Computed values

Q: What does revPBE+D3(BJ) give for Al2 B1 Ga1 N4 [#6] (P = 6 GPa)?
A: The calculated minimum direct band gap is 3.403 eV.

Q: What does PBE+D3(BJ) give for Cd5 S2 Se1 Te2 [#119] (ε_[001] = +1.2%, uniaxial)?
A: The calculated minimum direct band gap is 0.350 eV.

Q: What does HSE06@PBE give for 1T-hafnium disulfide [#164] (biaxially strained by +1.6% in the (0001) plane)?
A: The calculated minimum direct band gap is 2.827 eV.

Task: estimate the HSE result for orthorhombic lanthanum scandate [#62].
Answer: calculated minimum direct band gap 5.894 eV
In the lab, it shows a band gap of 6.0 eV (onset of optical conductivity).

Q: What does PBE+D3 give for C1 Se1 Sn1 Zn1 [#24] (ε_[010] = +1.5%, uniaxial) (remark: doubtful: the gap is so narrow that the bands may be crossed or inverted)?
A: The calculated minimum direct band gap is 0.198 eV.

Q: What does mBJ give for PZT 50/50 (Pb2ZrTiO6) [#99]?
A: The calculated minimum direct band gap is 3.581 eV.

Task: estimate the HSE result for Ge1 O6 Si2 [#21] (P = 12 GPa).
Answer: calculated minimum direct band gap 6.442 eV

Task: estimate the PBE+D3(BJ) result for ZrPtS4 [P2/m] (-3% biaxial strain in the (100) plane).
Answer: calculated minimum direct band gap 0.725 eV

Task: estimate the HSE result for scandium tantalate (ScTaO4) [#15].
Answer: calculated minimum direct band gap 5.423 eV

Task: estimate the DFT-LDA result for Bi1 Ge2 Sb3 Te8 [#6].
Answer: calculated minimum direct band gap 0.305 eV

Task: estimate the HSE03 result for B1 K1 O6 Si2 [#19] (P = 3 GPa).
Answer: calculated minimum direct band gap 7.403 eV

Q: What does HSE06@PBE give for Cd1 Na2 Se4 Sn1 [#121] (in the Na2CdSnTe4 lattice)?
A: The calculated minimum direct band gap is 2.101 eV.

Q: What does DFT-LDA give for Al1 In1 Sb2 [#160]?
A: The calculated minimum direct band gap is 0.474 eV.

Q: What does r²SCAN give for As1 Nb2 O10 Ta1 [#6] (ε_[010] = -2%, uniaxial)?
A: The calculated minimum direct band gap is 1.200 eV.

Q: What does GFN1-xTB (tight binding) give for Hf1 S2 Se6 Zr3 [#6] (remark: doubtful: it relaxed to a cell whose proportions differ from the given one's by over 8%)?
A: The calculated minimum direct band gap is 0.119 eV.

Task: estimate the WC result for CuAu-ordered AlGaN2.
Answer: calculated minimum direct band gap 2.700 eV

Task: estimate the HSE06@PBE result for aluminum niobate (AlNbO4) [#65] (biaxially strained by +1.6% in the (010) plane).
Answer: calculated minimum direct band gap 3.420 eV

Q: What does HSE give for wurtzite GaAs [P63mc]?
A: The calculated minimum direct band gap is 1.282 eV.
Experimentally, GaAs (F-43m) has a band gap of 1.5 eV (300 K).

Task: estimate the GW (G0W0@PBE) result for indium phosphide (InP).
Answer: calculated minimum direct band gap 1.206 eV
Experiment gives it a band gap of 1.35 eV (300 K).

Task: estimate the HSE result for Hf2GeO6 [Immm].
Answer: calculated minimum direct band gap 2.608 eV

Task: estimate the r²SCAN result for SnGeSi2O8 [P2/m] (-2.4% biaxial strain in the (001) plane).
Answer: calculated minimum direct band gap 3.244 eV

Q: What does HSE06@PBE give for Li1 Na3 S4 [#164] (biaxially strained by +2.4% in the (0001) plane)?
A: The calculated minimum direct band gap is 2.547 eV.

Q: What does DFT-LDA give for Ag1 As1 Sr1 [#131]?
A: The calculated minimum direct band gap is 0.745 eV.

Task: estimate the HSE result for stannite Cu2ZnGeTe4.
Answer: calculated minimum direct band gap 0.508 eV

Q: What does revPBE give for WMo3SeTe7 [P3m1] (+3% uniaxial strain along [11-20])?
A: The calculated minimum direct band gap is 0.527 eV.

Q: What does GFN1-xTB (tight binding) give for Mo4 S3 Se5 [#156] (+1.6% equibiaxial strain in (0001), other strain components zero) (remark: doubtful: it relaxed to a cell whose proportions differ from the given one's by over 8%)?
A: The calculated minimum direct band gap is 0.547 eV.

Task: estimate the HSE result for Hg3 Mg3 Se1 Te5 [#156].
Answer: calculated minimum direct band gap 0.959 eV

Q: What does GGA-PBE give for Ge3 N8 Si3 [#5] (under uniaxial strain of +2.4% in the [001] direction, other dimensions fixed)?
A: The calculated minimum direct band gap is 3.053 eV.

Q: What does PBE0@PBE give for Pb2O3 [Cmcm] (+2% uniaxial strain along [100])?
A: The calculated minimum direct band gap is 2.311 eV.

Task: estimate the HSE06@PBE result for Mo1 Te8 W3 [#187] (ε_[11-20] = +2.4%, uniaxial).
Answer: calculated minimum direct band gap 1.348 eV

Task: estimate the r²SCAN+D3(BJ) result for Al1 Ga1 P1 Sb1 [#25].
Answer: calculated minimum direct band gap 0.776 eV

Task: estimate the HSE06@PBE result for zircon (ZrSiO4) (biaxially strained by -1.5% in the (001) plane).
Answer: calculated minimum direct band gap 7.399 eV